compound & symmetry & case & theory & remark & result & measured \\
\hline
RbLiI2 & Immm & - & vdW-DF & doubtful & hole mass (harmonic mean over directions) 0.962 m_e & - \\
SrO$_{2}$ (strontium peroxide) & Cmcm & - & PBEsol & - & volume 17 Å³/atom & SrO2 (I4/mmm): volume = 13.76 Å³/atom (diffraction) \\
Sn$_{2}$Ag$_{2}$LaBa & P$\bar{3}$m1 & - & PBEsol & - & bulk modulus 50 GPa & - \\
Au$_{4}$VNb$_{3}$ & I4/mmm & - & HSE06 & - & density of states within about 0.4 eV of the Fermi level 0.573 states/eV per atom; spin polarisation near the Fermi level -13.29 %; highest zone-centre vibration of the computed cell 215.2 cm⁻¹; largest spin moment on one atom 2.188 μB & - \\
Co$_{4}$P$_{4}$Se$_{3}$S & R3 & - & PET-OMat-S+D3(BJ) (machine-learned potential) & - & shear modulus (Hill average) 114.7 GPa; Young's modulus (Hill average) 275.8 GPa; highest zone-centre vibration of the computed cell 431.4 cm⁻¹; energy of mixing from CoPS and CoPSe in the P213 structure 11.08 meV/atom; Poisson's ratio (Hill average) 0.203; longitudinal speed of sound in a polycrystal 6.971 km/s & - \\
HgBeS$_{2}$ & P$\bar{4}$m2 & - & HSE06 & - & theoretical band gap 2.0 eV & - \\
CsTl2InCl6 & R3 & - & optB88-vdW & - & hole mass (harmonic mean over directions) 3.142 m_e & - \\
PbCs$_{2}$Cl$_{2}$At$_{2}$ & I4/mmm & pressure: 1.5 GPa & r2SCAN & - & static dielectric constant 9 & - \\
AlIn$_{3}$P$_{4}$ & P$\bar{4}$m2 & - & PBEsol & without LO-TO splitting & highest zone-center phonon frequency 406 cm-1 & - \\
AlGa$_{3}$PAs$_{3}$ & Pmm2 & uniaxial [010] strain of +1.5% & LDA & - & volume 22 Å³/atom & - \\
NbIr3 & Pm-3m & +3% uniaxial strain along [111] & r2SCAN & without LO-TO splitting & highest zone-center phonon frequency 181 cm-1 & - \\
AlLaCa$_{2}$N & P4/mmm & - & LDA & - & density of states within about 0.2 eV of the Fermi level 1.005 states/eV per atom & - \\